Calculated properties

| Formula | Space group | Case | Method | Remark | Result | lab value |
|---|---|---|---|---|---|---|
| LiAlS2 | P63/mmc | - | r2SCAN+D4 | - | electron effective mass 0.51 m_e | - |
| rhombohedral BaScB₂O₆ | #148 | - | SevenNet-0 (machine-learned potential) | - | elastic constant C44 19.20 GPa; Poisson's ratio (Hill average) 0.338; longitudinal speed of sound in a polycrystal 5.293 km/s; transverse speed of sound in a polycrystal 2.619 km/s; elastic Debye temperature 366.4 K | - |
| rhombohedral LaCuZn₂ | #160 | - | vdW-DF-C09 | - | density of states within about 0.2 eV of the Fermi level 0.685 states/eV per atom; mean Fermi velocity 3.995 10⁵ m/s | - |
| wurtzite BeO | - | (10-10)-plane biaxial strain: -2% | PET-OMAD-S+D3(BJ) (machine-learned potential) | - | volume 6.6 Å³/atom | unstrained BeO (P63mc): volume = 6.90 Å³/atom (diffraction) |
| chalcopyrite AgAlSe₂ | #122 | - | MS2 | - | formation energy -0.63 eV/atom | - |
| trigonal HgZn₃STe₃ | #156 | - | DFT-PBEsol | - | volume 27.2 Å³/atom | - |
| orthorhombic In₃Ga₂AsBi₄ | #44 | - | DFT-PBEsol | without LO-TO splitting | highest zone-center phonon 188 cm-1 | - |
| D022 VPd₃ | - | (001)-plane biaxial strain: +1% | MEAM (force field) | - | volume 14.6 Å³/atom | unstrained VPd3 (I4/mmm): volume = 14.34 Å³/atom (diffraction) |